| Compound | Space group | Case | Functional | Remark | Result | measured |
|---|---|---|---|---|---|---|
| ZrGa2Al | P4/mmm | - | LDA | - | lowest optical-branch frequency at the BZ center (negative for an imaginary mode) 120.9 cm⁻¹ | - |
| Ta₂Ni₃Rh | #166 | - | PBEsol | - | lowest optical-branch frequency at the BZ center (negative for an imaginary mode) -29.68 cm⁻¹ | - |
| Mg₂VI₆ | #162 | - | PET-OMat-S+D3(BJ) (machine-learned potential) | - | C44 4.88 GPa; isotropic Poisson ratio (VRH) 0.257 | - |
| AlSiCN | #156 | +2.4% biaxial (0001) strain at constant perpendicular cell length | HSE06 | - | computed bandgap energy 4.58 eV | - |
| CoBi2O6 | P-31m | - | PET-OMat-S (machine-learned potential) | - | VRH shear modulus G 39.81 GPa; isotropic Young's modulus in the Voigt–Reuss–Hill (VRH) scheme 105.4 GPa; C11 207.5 GPa; C12 105.4 GPa; C13 66.44 GPa; C33 97.99 GPa | - |
| LiAgGa2S4 | I-42m | +1.2% biaxial strain in the (001) plane | HISS | - | lowest optical-branch frequency at the BZ center (negative for an imaginary mode) 67.47 cm⁻¹ | - |
| sodium tungstate | #121 | - | HSE12 | - | average volume per atom 19.1 Å³/atom | Na2WO4 (Fd-3m): volume = 13.59 Å³/atom (298 K, diffraction) |
| MnAlTe | #216 | - | TM | not the ground state | computed bandgap energy 0.00 eV | - |
| MgY₂B₆ | #191 | - | r2SCAN | - | mean density of states in a window of roughly ±0.2 eV centred on EF 0.290 states/eV per atom | - |
| SbAs3O4F4 | P1 | - | vdW-DF3-opt1 | - | average volume per atom 16.0 Å³/atom | - |
| cesium hexachloroantimonate | #148 | biaxial ε∥ = -2.4%, (0001) plane | r2SCAN+D3(BJ)-ATM | - | average volume per atom 28.5 Å³/atom | - |
| Sc₄NbTe₄ | #12 | - | PET-MAD-S 1.6 (machine-learned potential) | - | bulk modulus 53 GPa | - |
| Mg₆AgSn | #123 | - | HSE03 | without LO-TO splitting | highest-frequency Γ mode without LO–TO splitting 263 cm⁻¹ | - |
| NiAs-type AuSn | - | +1% strain along [112̄0], no Poisson relaxation | LDA (VWN) | - | mean density of states in a window of roughly ±0.2 eV centred on EF 0.331 states/eV per atom; Fermi velocity averaged over the Fermi surface 11.32 10⁵ m/s | - |
| Zn2SnGeP4 | I-4 | on the lattice of Cd2SnGeP4 | r2SCAN | - | mean nearest-neighbour distance 2.462 Å; mean distance between the zinc site and the 4 closest atoms 2.490 Å | - |
| Al2S3 | I41md | on the lattice of Ga2S3 | SCAN+rVV10 | - | computed smallest direct gap 3.659 eV | unstrained Al2S3 (P61): band gap = 4.1 eV |
| Nb₅In | #123 | +3.6% biaxial (001) strain at constant perpendicular cell length | LDA | - | mean density of states in a window of roughly ±0.2 eV centred on EF 0.845 states/eV per atom | - |
| HfZrCo2Zn | Imm2 | +2.25% uniaxial strain along [010] | r2SCAN | - | lowest optical-branch frequency at the BZ center (negative for an imaginary mode) 125.0 cm⁻¹ | - |
| Ni4Mg3In5 | P-43m | - | vdW-DF-cx | - | formation energy from the elements -0.10 eV atom⁻¹ | - |
| IrAgCu₃ | #8 | biaxial ε∥ = +3.6%, (001) plane | r2SCAN+rVV10 | - | mean density of states in a window of roughly ±0.2 eV centred on EF 0.576 states/eV per atom | - |
| Li₃Ti₃Ir₃SnSi₂ | #44 | - | HSE06 | without LO-TO splitting | highest-frequency Γ mode without LO–TO splitting 501 cm⁻¹ | - |
| Y₂ScPt₆Pd₃ | #12 | biaxial ε∥ = -0.75%, (010) plane | r2SCAN | - | lattice constant a 9.929 Å; lattice parameter b 5.746 Å; lattice constant c 6.971 Å; ρ_calc 14.30 g/cm3; mean nearest-neighbour distance 2.810 Å; shortest Y nearest-neighbour distance 2.849 Å | - |
| BaSrCl₄ | #166 | - | SevenNet-l3i5 (machine-learned potential) | - | formation energy from the elements -2.56 eV atom⁻¹ | - |
| GaAlAs₂ | #25 | cell parameters taken from GaAlP₂ | PBEsol | without LO-TO splitting | highest-frequency Γ mode without LO–TO splitting 418 cm⁻¹ | - |
| Hf2SiO | P63/mmc | - | MS2 | - | mean density of states in a window of roughly ±0.2 eV centred on EF 0.268 states/eV per atom | - |
| LaSc₂Mg₃ | #123 | - | PBEsol | - | ρλ figure of merit for basal-plane transport 17.00 10⁻¹⁶ Ω m²; ρ × λ parallel to the c axis 28.55 10⁻¹⁶ Ω m²; isotropic Poisson ratio (VRH) 0.267; aggregate compressional wave velocity VP 4.801 km s⁻¹; polycrystalline transverse sound velocity 2.709 km s⁻¹; θD^el 307.4 K | - |
| Ga₅In₃N₆As₂ | #156 | - | PBEsol | - | ρ_calc 6.278 g/cm3; mean nearest-neighbour distance 2.055 Å; lattice constant a 3.310 Å; lattice constant c 25.85 Å; mean distance between the In site and its first-shell neighbors 2.162 Å | - |
| TiTa₃Si₂ | #42 | - | r2SCAN | - | total EPC strength λ 0.432; electron MFP at 300 K 4.290 nm | - |
| La₂Y₂Ge₂O | #139 | cell parameters taken from La₂Y₂Sn₂O | r2SCAN | - | mean nearest-neighbour distance 2.777 Å; mean distance between the germanium site and the 9 closest atoms 3.320 Å | - |
| HgCd3S2Se2 | R3m | - | r2SCAN+rVV10 | doubtful: it includes the strain energy of another functional's geometry | formation energy from the elements -0.62 eV atom⁻¹ | - |
| TaPt₈ | #139 | [100] axis strained uniaxially by -1.6% | PET-OMat-S (machine-learned potential) | - | average volume per atom 15.6 Å³/atom | - |
| BaZrSb2O8 | P-3m1 | on the lattice of BaZrP2O8 | HSE06 | - | computed smallest direct gap 4.669 eV | - |